Calculated properties

| Crystal | Space group | Case | Functional | Remark | Result | observed |
|---|---|---|---|---|---|---|
| L10 PtPd | P4/mmm | -1.5% biaxial strain in the (001) plane | GGA-PBEsol | - | cell parameter a 2.710 Å; lattice constant c 3.983 Å; ρ_calc 17.11 g cm⁻³; average distance from each atom to its closest neighbor 2.710 Å; minimum distance from Pt to its nearest neighbors 2.710 Å; maximum first-shell Pt–neighbour separation r_max 2.764 Å | - |
| TiNbRu4Al2 | R-3m | - | GGA-PBE | - | cell parameter a 4.342 Å; lattice constant c 21.25 Å; ρ_calc 8.603 g cm⁻³; average distance from each atom to its closest neighbor 2.637 Å | - |
| CrIr2Ca3O9 | Cmcm, No. 63 | - | PBE+U | - | cell parameter a 5.600 Å; lattice constant b 9.355 Å; lattice constant c 13.79 Å | - |
| Li6O2ClI | P4/mmm, No. 123 | - | GGA-PBE | - | cell parameter a 4.023 Å; lattice constant c 8.079 Å; ρ_calc 2.997 g cm⁻³; average distance from each atom to its closest neighbor 2.150 Å | - |
| InAuSn2 | Fm-3m, No. 225 | - | GGA-PBE | - | cell parameter a 7.356 Å; ρ_calc 9.166 g cm⁻³; average distance from each atom to its closest neighbor 3.185 Å | - |
| Li5In4 | P-3m1 | +0.8% uniaxial strain along [11-20] | r²SCAN | - | cell parameter a 4.747 Å; lattice constant c 8.838 Å; ρ_calc 4.732 g cm⁻³; maximum first-shell In–neighbour separation r_max 3.509 Å; avg. transverse strain ε_T -0.138 % | - |
| Ge2SbScTe5 | P3m1, No. 156 | - | rev-vdW-DF2 | - | cell parameter a 4.215 Å; lattice constant c 17.05 Å; ρ_calc 6.014 g cm⁻³; average distance from each atom to its closest neighbor 2.932 Å | - |
| Ga2Th | I4_1/amd, No. 141 | -0.8% isotropic strain within the (001) plane | r²SCAN | - | cell parameter a 4.234 Å; lattice constant c 14.70 Å; ρ_calc 9.363 g cm⁻³; average distance from each atom to its closest neighbor 2.706 Å; minimum distance from Th to its nearest neighbors 3.233 Å; maximum first-shell Th–neighbour separation r_max 3.242 Å | unstrained Ga2Th (I41/amd): a = 4.237, c = 14.67 Å (diffraction) |
| SnSSe | P-3m1, No. 164 | - | PBE+D3(BJ) | - | cell parameter a 3.755 Å; lattice constant c 11.81 Å; ρ_calc 5.290 g cm⁻³; average distance from each atom to its closest neighbor 2.642 Å; minimum distance from Se to its nearest neighbors 2.703 Å; maximum first-shell Se–neighbour separation r_max 2.703 Å | a = 3.716 Å (CdI2 type (C6)) |
| Al7CoTi4 | Pmmm, No. 47 | - | GGA-PBE | not the ground state | cell parameter a 3.893 Å; lattice constant b 3.981 Å; lattice constant c 11.94 Å; ρ_calc 3.943 g cm⁻³; average distance from each atom to its closest neighbor 2.721 Å | - |
| cuprite (cuprous oxide) | - | - | GGA-PBE | - | cell parameter a 4.309 Å; ρ_calc 5.941 g cm⁻³; average distance from each atom to its closest neighbor 1.866 Å | a = 4.27 Å (cubic, 300 K), density = 6.1 g/cm³ (Cu2O type, 293 K, X-ray density) |
| Zn2GeSiN4 | Pc, No. 7 | +0.5% isotropic strain within the (100) plane | GGA-PBE | - | cell parameter a 5.147 Å; lattice constant b 6.436 Å; lattice constant c 5.414 Å; ρ_calc 5.324 g cm⁻³; average distance from each atom to its closest neighbor 1.863 Å; minimum distance from Zn to its nearest neighbors 2.040 Å | - |
| Ni2CrP2O9 | Iba2 | - | PBE+U | - | cell parameter a 9.048 Å; lattice constant b 9.051 Å; lattice constant c 8.765 Å | - |
| CoMnB2 | Pmn2_1, No. 31 | -1% [100] uniaxial strain | GGA-PBEsol | - | cell parameter a 2.980 Å; lattice constant b 5.245 Å; lattice constant c 3.982 Å; ρ_calc 7.230 g cm⁻³; average distance from each atom to its closest neighbor 1.953 Å; minimum distance from Co to its nearest neighbors 2.076 Å | - |
| MnP-type nickel monosilicide | - | - | GGA-PBE | - | cell parameter a 5.190 Å; lattice constant b 3.352 Å; lattice constant c 5.623 Å; ρ_calc 5.892 g cm⁻³; average distance from each atom to its closest neighbor 2.288 Å; shortest interatomic distance involving Ni 2.288 Å | a = 5.15, b = 3.35, c = 5.6 Å (powder, X-ray diffraction, on the paper's own axes), density = 5.99 g/cm³ |
| Al3NPAs | P3m1 | +1.2% uniaxial strain along [0001] | GGA-PBEsol | - | cell parameter a 3.641 Å; lattice constant c 9.202 Å; ρ_calc 3.158 g cm⁻³; avg. transverse strain ε_T -0.366 % | - |
| CrTaN2 | P4/mmm, No. 123 | - | GGA-PBEsol | - | cell parameter a 3.028 Å; lattice constant c 4.225 Å; ρ_calc 11.19 g cm⁻³; average distance from each atom to its closest neighbor 2.112 Å; minimum distance from N to its nearest neighbors 2.112 Å; maximum first-shell N–neighbour separation r_max 2.141 Å | - |
| ZrSc2PbO6 | R32, No. 155 | - | GGA-PBEsol | - | cell parameter a 5.647 Å; lattice constant c 13.76 Å; ρ_calc 6.349 g cm⁻³; average distance from each atom to its closest neighbor 2.051 Å | - |
| zinc germanium nitride (ZnGeN2) | R3m, No. 160 | - | GGA-PBE | - | cell parameter a 3.224 Å; lattice constant c 15.97 Å; ρ_calc 5.754 g cm⁻³; average distance from each atom to its closest neighbor 1.898 Å; shortest interatomic distance involving Zn 1.979 Å | - |
| alpha-bismuth ferrite | - | under 5 GPa | GGA-PBE | - | cell parameter a 5.565 Å; lattice constant c 13.63 Å; ρ_calc 8.523 g cm⁻³; average distance from each atom to its closest neighbor 2.021 Å; minimum distance from O to its nearest neighbors 1.944 Å; maximum first-shell O–neighbour separation r_max 2.433 Å | BiFeO3 (R3c) at ambient pressure: density = 8.37 g/cm³; BiFeO3 (rhombohedrally distorted perovskite, R3c) at ambient pressure: a = 5.571, c = 13.868 Å (single crystal, 300 K, hexagonal setting, single-crystal X-ray diffraction) |
| ZrGeSi4N8 | Pm | -3.6% biaxial strain in the (001) plane | GGA-PBE | - | cell parameter a 7.637 Å; lattice constant b 2.921 Å; lattice constant c 8.022 Å; ρ_calc 4.018 g cm⁻³; average distance from each atom to its closest neighbor 1.754 Å; minimum distance from N to its nearest neighbors 1.701 Å | - |
| YScIn2N4 | Pmmm | +1% uniaxial strain along [001] | GGA-PBEsol | - | cell parameter a 3.281 Å; lattice constant b 4.691 Å; lattice constant c 6.650 Å; ρ_calc 6.807 g cm⁻³; average distance from each atom to its closest neighbor 2.305 Å; minimum distance from N to its nearest neighbors 2.271 Å | - |
| VTa2CrO8 | Cmmm, No. 65 | - | PBE+U | - | cell parameter a 6.579 Å; lattice constant b 6.714 Å; lattice constant c 6.200 Å | - |
| CoRuNb2 | P4/mmm, No. 123 | - | GGA-PBE | - | cell parameter a 3.104 Å; lattice constant c 6.336 Å; ρ_calc 9.407 g cm⁻³; average distance from each atom to its closest neighbor 2.687 Å | - |